| Crystal | Space group | Method | Volume [Å³/atom] | measured |
|---|---|---|---|---|
| antiperovskite CdCNi<sub>3</sub> | Pm-3m, No. 221 | PET-OMAD-S (machine-learned potential) | 11.0 | - |
| wurtzite ZnSe | P63mc | RPBE | 24.6 | volume 22.39 Å³/atom (diffraction) |